Calculated properties

Q: What does DFT-r2SCAN give for KTaO3 (space group Pm-3m, No. 221) (remark: without LO-TO splitting)?
A: The highest optical phonon frequency at Γ is 536 cm⁻¹.
Experiment gives KTaO3 (Pm-3m) a highest zone-centre phonon of 546 cm⁻¹ (single crystal, 300 K, hyper-Raman scattering).

Q: What does DFT-r2SCAN give for AgBa2Br5 (space group C2/c, No. 15)?
A: The static relative permittivity is 9.3.

Q: What does AM05 give for LuAu2AgGa2 (space group P-3m1, No. 164)?
A: The formation enthalpy is -0.49 eV/atom.

Q: What does LAK give for LaPdSi (space group P-6m2, No. 187) (under uniaxial strain of +1.2% in the [1-100] direction)?
A: The density of states N(E) averaged over approximately EF ± 0.2 eV is 0.687 states/eV per atom, the average vF is 4.185 10⁵ m/s, the E_strained − E_unstrained is 0.836 meV atom⁻¹ and the uniaxial tensile stress (negative in compression) is 0.984 GPa.

Task: estimate the DFT (LDA) result for Mg5CdO6 (space group P-6m2).
Answer: formation enthalpy -2.78 eV/atom

Task: estimate the DFT-PBEsol result for VSi2 (space group Fddd).
Answer: density of states N(E) averaged over approximately EF ± 0.2 eV 0.491 states/eV per atom, unscreened plasma energy averaged over polarisation directions 3.225 eV, ρ0λ averaged over transport directions 15.58 10⁻¹⁶ Ω m² and ΔE relative to P6422 25.65 meV atom⁻¹
As measured, VSi2 (P6222) has a plasma energy of 2.7 eV (optical).

Q: What does DFT-PBEsol give for Y3LuCo4 (space group Cm, No. 8)?
A: The density of states N(E) averaged over approximately EF ± 0.4 eV is 1.137 states/eV per atom, the Hill shear modulus is 33.18 GPa, the isotropic Young's modulus in the Voigt–Reuss–Hill (VRH) scheme is 87.55 GPa, the highest phonon frequency at q = 0 for the cell used in the calculation is 266.4 cm⁻¹, the enthalpy of mixing ΔH_mix from the Cmcm end members YCo and LuCo is 2.533 meV atom⁻¹ and the Poisson's ratio (Voigt–Reuss–Hill average) is 0.319.

Q: What does DD-RSH-CAM give for LaTaO4 (space group I41/amd, No. 141)?
A: The theoretical min. direct gap is 7.771 eV.

Task: estimate the vdW-DF3-opt2 result for CrB-type VB (space group Cmcm, No. 63).
Answer: density of states N(E) averaged over approximately EF ± 0.2 eV 0.307 states/eV per atom and average vF 3.986 10⁵ m/s

Task: estimate the HSE12 result for Fe3GaZn2 (space group P6/mmm, No. 191) (with the lattice vectors of Fe3GaSn2).
Answer: theoretical Eg 0.00 eV

Q: What does PET-OMAD-S (machine-learned potential) give for cubic ReO3 (space group Pm-3m) (at 3 GPa)?
A: The cell volume per atom is 13.0 Å3/atom.
In experiments on ReO3 (Pm-3m) at ambient pressure, the volume is 13.02 Å³/atom (diffraction).

Q: What does mBJ give for TiAuIn (space group F-43m, No. 216) (+3% biaxial strain parallel to (001), zero out-of-plane strain)?
A: The theoretical Eg is 0.42 eV.

Q: What does r2SCAN+D4 give for BeZn4S4Se (space group R3m) (remark: doubtful: it includes the strain energy of another functional's geometry)?
A: The formation enthalpy is -1.00 eV/atom.

Q: What does DFT-PBEsol give for WN (space group Cm, No. 8)?
A: The EPC constant λ is 0.137 and the mean free path le of conduction electrons at 300 K is 18.29 nm.

Q: What does DFT-r2SCAN give for Sn2GeSi5 (space group Cmm2, No. 35)?
A: The cell volume per atom is 23.7 Å3/atom.

Q: What does DFT-r2SCAN give for NaScSe2 (space group P-3m1, No. 164)?
A: The cell volume per atom is 23.2 Å3/atom.